Zr4N2AsSb (P-6m2); DFT-HSE06; density of states within about 0.2 eV of the Fermi level: 0.299 states/eV per atom
Cu5Ag (R32), on the lattice of RhCu5; DFT-r2SCAN; resistivity at 300 K: 2.6 μΩ cm
ZrS2 (P63mc), +2% uniaxial strain along [11-20]; HSE06+D3 (remark: without LO-TO splitting); highest zone-center phonon frequency: 355 cm⁻¹ [experiment: unstrained ZrS2 (1T trigonal, P-3m1): highest zone-centre phonon 334 cm⁻¹ (300 K, micro-Raman spectroscopy)]
Zr2CuAs3 (P-4m2); DFT-PBEsol; calculated band gap: 0.00 eV
V2TiMo3C6 (P3m1); r2SCAN+SOC; density of states within about 0.4 eV of the Fermi level: 0.522 states/eV per atom
AgCo2BO4 (I-42m); rVV10 (remark: not the ground state); hole mass (harmonic mean over directions): 1.738 m_e; largest spin moment on one atom: 2.496 μB
Sn3Ni2Cu4Sb3 (R32), +1% biaxial strain in the (11-20) plane; DFT-PBEsol; volume: 18.0 Å³ per atom
GaSc2Mg (P4/mmm); DFT-PBEsol; calculated band gap: 0.00 eV
ZrNiCu4 (F-43m); DFT-r2SCAN; volume: 13.0 Å³ per atom
NiCu2Al (P4/mmm), on the lattice of TiCu2Al; DFT-r2SCAN; calculated band gap: 0.00 eV
ZrBaN2 (I-42d); DFT-r2SCAN; mean electron effective mass: 0.88 electron masses
FeN2 (Pnnm), on the lattice of RuN2; DFT (LDA); net magnetic moment: 0.16 μB per atom
ordered Hg0.6Zn0.4Te (I-4m2); PET-OMat-S (machine-learned potential); formation energy: -0.27 eV per atom
AlNiZnHf (P63mc); DFT-r2SCAN; density of states within about 0.2 eV of the Fermi level: 0.328 states/eV per atom
InGa3Ba (Fmm2); WC; calculated band gap: 0.00 eV
Nb3ZrC3 (R3m), at 1.5 GPa; DFT-HSE06 (remark: doubtful: the average over energy may be far from the value at the Fermi level itself, and can even change the other way); density of states within about 0.2 eV of the Fermi level: 0.576 states/eV per atom
chalcopyrite AgInSe2 (I-42d); DFT-r2SCAN (remark: doubtful); mean lattice thermal conductivity at 300 K: 0.980 W/(m K); lattice thermal conductivity across the c axis at 300 K: 0.993 W/(m K); mean lattice thermal conductivity at 300 K with a single isotope of each element: 0.983 W/(m K) [experiment: thermal conductivity 3 W/(m K) (chalcopyrite, 300 K), thermal conductivity 3 W/(m K) (298 K)]
InB4P5 (R3m); rev-vdW-DF2; density of states within about 0.2 eV of the Fermi level: 0.196 states/eV per atom
Bi2GeS (I-42d), on the lattice of Tl2GeS; DFT-r2SCAN (remark: without LO-TO splitting); highest zone-center phonon frequency: 196 cm⁻¹
FeGa (P6/mmm); PBEsol+DMFT; largest lasting moment of a d shell in the paramagnet: 1.478 μB; largest instantaneous moment of a d shell: 2.167 μB; mass enhancement of the quasiparticles: 3.865
TiCu2 (Fd-3m); DFT-r2SCAN; density of states within about 0.2 eV of the Fermi level: 0.702 states/eV per atom; spin polarisation near the Fermi level: 9.41 %; Drude plasma energy (mean over directions): 4.073 eV; resistivity times mean free path, ρλ (mean over directions): 11.30 10⁻¹⁶ Ω m²; energy relative to the P6/mmm structure: 26.01 meV/atom
GaIn2PSb2 (P-4m2), on the lattice of In2GaAsSb2; DFT-HSE06; calculated smallest direct gap: 0.178 eV
tetragonal BaO2 (I4/mmm); GAM; volume: 17.4 Å³ per atom [experiment: volume 16.52 Å³/atom (diffraction)]
ordered Sn0.5Ge0.5 (R-3m), +2% biaxial strain in the (0001) plane, other dimensions held; GAM; density of states within about 0.2 eV of the Fermi level: 0.211 states/eV per atom; mean Fermi velocity: 4.536 10⁵ m/s; energy relative to the unstrained cell: 5.908 meV/atom; mean in-plane stress, positive in tension: 1.521 GPa